DFT results

Task: estimate the AM05 result for Mg5Sn3 in P4/mmm (on the lattice of Cd5Sn3).
Answer: density of states within about 0.2 eV of the Fermi level 0.454 states/eV per atom

Q: What does r²SCAN give for ScMnCl5 in C2/c (spins parallel)?
A: The largest spin moment on one atom is 4.274 μB.

Task: estimate the LDA result for D019 Fe3Ga (uniaxially strained by +2% along [0001]).
Answer: density of states within about 0.2 eV of the Fermi level 0.882 states/eV per atom, spin polarisation near the Fermi level 19.65 %, largest spin moment on one atom 2.015 μB, energy relative to the unstrained cell 4.156 meV/atom and uniaxial stress, positive in tension 5.960 GPa
In experiments on unstrained Fe3Ga (Fm-3m), the ordered moment is 1.7 μB (for Fe).

Task: estimate the MACE-MPA-0 (machine-learned potential) result for Cu3TaS3Te in No. 160 ([1-100] axis strained by +2%, remaining dimensions unchanged).
Answer: energy relative to the unstrained cell 1.707 meV/atom and uniaxial stress, positive in tension 1.182 GPa

Q: What does r²SCAN give for VNb5Sn2 in P-4m2?
A: The density of states within about 0.2 eV of the Fermi level is 1.410 states/eV per atom.

Task: estimate the PBEsol result for EuNiSn3 in No. 107 ((001) biaxial strain, ε = +0.8%).
Answer: strain normal to the (001) plane -0.751 %

Q: What does MACE-MPA-0 (machine-learned potential) give for Heusler MnCo2Sn ((111) biaxial strain, ε = +1%)?
A: The volume is 13.6 Å³/atom.
Experiment gives unstrained MnCo2Sn (Fm-3m) a volume of 13.57 Å³/atom (diffraction).

Q: What does r²SCAN give for zirconium disilicide in No. 63 (at p = 15 GPa)?
A: The volume is 15.2 Å³/atom.
In experiments on ZrSi2 (Cmcm) at ambient pressure, the volume is 16.71 Å³/atom (diffraction).

Task: estimate the MACE-MPA-0 (machine-learned potential) result for Ta11Mo in No. 65.
Answer: volume 18.0 Å³/atom

Task: estimate the LDA result for lithium metasilicate in No. 36.
Answer: calculated smallest direct gap 5.517 eV

Task: estimate the r2SCAN+D3(BJ) result for TaS2H in No. 160.
Answer: volume 15.0 Å³/atom

Task: estimate the LDA result for Fe2MnNi5 in No. 47.
Answer: calculated band gap 0.00 eV

Q: What does PET-OMat-S (machine-learned potential) give for Hf4ZrMn5 in No. 123?
A: The shear modulus (Hill average) is 50.32 GPa, the Young's modulus (Hill average) is 134.0 GPa, the elastic constant C11 is 222.2 GPa, the elastic constant C12 is 88.11 GPa, the elastic constant C13 is 87.68 GPa and the elastic constant C33 is 221.9 GPa.

Task: estimate the PBEsol+DMFT result for Co2Pt2Ni7 in No. 12.
Answer: largest lasting moment of a d shell in the paramagnet 1.265 μB, largest instantaneous moment of a d shell 1.760 μB and mass enhancement of the quasiparticles 2.505

Q: What does HSE06 give for PdNiSn4 in No. 123 (uniaxially strained by +2.25% along [001])?
A: The density of states within about 0.2 eV of the Fermi level is 0.308 states/eV per atom.

Task: estimate the HSEsol+SOC result for tantalum diselenide in No. 42.
Answer: density of states within about 0.2 eV of the Fermi level 0.492 states/eV per atom and mean Fermi velocity 3.862 10⁵ m/s